Task: estimate the SOGGA result for tetragonal Li₂RaGeSe₄ (I4̄2m) (-2.4% axial strain in the [100] direction).
Answer: volume 25 Å³/atom

Task: estimate the DFT (PBEsol) result for trigonal PbGeSeO₆ (P312).
Answer: volume 13 Å³/atom

Task: estimate the hybrid DFT (HSE06) result for tetragonal NbGe₂ (I4/mmm) (+0.75% (001) biaxial strain).
Answer: volume 16 Å³/atom

Task: estimate the DFT-LDA result for defect chalcopyrite CdAl2Se4 (I-4) (+0.8% biaxial strain in the (001) plane).
Answer: volume 25 Å³/atom
Experimentally, unstrained CdAl2Se4 (I-4) has a volume of 25.20 Å³/atom (diffraction).

Q: What does AM05 give for monoclinic CuHg₂InS₄ (Cm)?
A: The volume is 23 Å³/atom.

Task: estimate the DFT (r2SCAN) result for rhombohedral Hg₇S₂Te₅ (R3m) (pressurized to 0.5 GPa).
Answer: volume 32 Å³/atom

Q: What does SCAN+rVV10 give for orthorhombic TiMoSe₄ (Cmm2)?
A: The volume is 21 Å³/atom.

Q: What does DFT (r2SCAN) give for trigonal HfMo₃Ti₂N₆ (P3m1)?
A: The volume is 10 Å³/atom.

Q: What does SevenNet-l3i5 (machine-learned potential) give for rhombohedral GdAgAl₄Ge₂ (R3̄m)?
A: The volume is 20 Å³/atom.

Q: What does optB86b-vdW give for monoclinic ZnBe₂S₃ (Cc)?
A: The volume is 16 Å³/atom.

Q: What does PET-OMat-S+D3(BJ) (machine-learned potential) give for monoclinic Na₅NpO₆ (C2/m) (+2.25% (100) biaxial strain)?
A: The volume is 13 Å³/atom.
Experimentally, unstrained Na5NpO6 (C2/m) has a volume of 13.07 Å³/atom (298 K, diffraction).

Task: estimate the TPSS result for monoclinic Sr₂BiSbO₄BrCl (Pm) (pressurized to 8 GPa).
Answer: volume 19 Å³/atom

Q: What does MACE-MPA-0 (machine-learned potential) give for tetragonal HfTa₄MoSi₄ (P4/m)?
A: The volume is 15 Å³/atom.

Task: estimate the PET-OMat-S (machine-learned potential) result for zinc-blende Si₀.₅Ge₀.₅ (F4̄3m).
Answer: volume 22 Å³/atom

Task: estimate the DFT (r2SCAN) result for SrPbV2O8 (P-3).
Answer: volume 16 Å³/atom

Task: estimate the MACE-MPA-0 (machine-learned potential) result for tetragonal Hf₄CrN₄ (I4/m).
Answer: volume 12 Å³/atom

Q: What does PET-OMat-S (machine-learned potential) give for Au (Fm-3m) (-1.2% uniaxial strain along [110])?
A: The volume is 18 Å³/atom.
Experimentally, unstrained Au (Fm-3m) has a volume of 16.88 Å³/atom (293 K, diffraction).

Q: What does DFT (r2SCAN) give for hexagonal LuGa₂ (P6/mmm)?
A: The volume is 19 Å³/atom.

Task: estimate the TM result for cubic Y₆Sc₂O (Fm3̄m).
Answer: volume 27 Å³/atom

Q: What does DFT (r2SCAN) give for orthorhombic Re₅In (Cmmm)?
A: The volume is 16 Å³/atom.

Task: estimate the hybrid DFT (HSE06) result for orthorhombic Pt₅Al (Cmmm).
Answer: volume 15 Å³/atom

Q: What does r²SCAN+rVV10 give for trigonal NbSnPtS₆ (P3m1) (pressurized to 1 GPa)?
A: The volume is 20 Å³/atom.

Q: What does DFT (PBEsol) give for trigonal BaAgAlF₆ (P312) (pressurized to 3 GPa)?
A: The volume is 15 Å³/atom.

Q: What does PET-OMat-S (machine-learned potential) give for cubic BaCuTiH₆ (F4̄3m) (+1% axial strain in the [111] direction)?
A: The volume is 13 Å³/atom.